crystal & symmetry & case & theory & formation energy [eV atom⁻¹] & observed \\
\hline
AlHTe2 & Pm & - & r²SCAN+D4 & -0.3 & - \\
CaPdSn & Pnma & - & r²SCAN & -0.8 & - \\
thallous oxide & R$\bar{3}$m & - & HSE06+D3 & -0.5 & formation enthalpy -43.18 kcal/mol (298 K) \\
Ge2TeSe & R3m & - & r²SCAN+rVV10 & -0.1 & - \\
La5Ru3Al2 & I213 & - & r²SCAN & -0.5 & - \\
lanthanum monobromide & P$\bar{6}$m2 & - & r²SCAN+rVV10 & -1.5 & - \\
Cd(NH$_{3}$)$_{2}$Br$_{2}$ & Cmm2 & - & r²SCAN+rVV10 & -0.6 & Cd(NH3)2Br2 (phase not stated): formation enthalpy -131.5 kcal/mol (298 K) \\
sodium trichlorostannate & R$\bar{3}$ & - & r²SCAN & -1.5 & - \\
Be$_{2}$ZnP$_{2}$ & R3m & - & GGA-PBEsol & -0.1 & - \\
Cu8P4H & P4mm & no spin & r²SCAN & 0.0 & - \\
lead(II) telluride & P6$_{3}$/mmc & - & r²SCAN+rVV10 & -0.4 & PbTe (Fm-3m): formation enthalpy -70.6 kJ/mol (at 298 K) \\
Zr$_{2}$O$_{3}$(CNO)$_{2}$ & P$\bar{1}$ & - & r²SCAN+rVV10 & -1.5 & - \\
Bi2TeI & R-3m & - & optB86b-vdW & -0.3 & - \\
NbWO$_{2}$Cl$_{4}$ & Cm & - & r²SCAN+rVV10 & -1.8 & - \\
MgPb3 & Pm-3m & - & GGA-PBEsol & 0.0 & - \\
InTeI & P2$_{1}$/c & - & optB86b-vdW & -0.4 & - \\
WRe$_{2}$Al & Fm$\bar{3}$m & - & r²SCAN & -0.2 & - \\
RbHg$_{2}$TaF$_{8}$ & P$\bar{3}$1c & - & HSE06 & -2.6 & - \\
Fe₃AuN & Pm3̄m & - & r²SCAN & -0.1 & - \\
Ca$_{3}$Mg$_{2}$AgPb$_{3}$ & P$\bar{6}$m2 & - & r²SCAN & -0.4 & - \\
YCuPb & P6$_{3}$mc & - & r²SCAN & -0.5 & - \\
CuCdSbSe$_{4}$ & I$\bar{4}$ & - & r²SCAN+rVV10 & -0.3 & - \\
KAg$_{2}$As & Pmmn & - & r²SCAN & -0.2 & - \\
HgF2 & Fm-3m & - & r²SCAN+rVV10 & -1.7 & formation enthalpy -418 kJ/mol (298 K) \\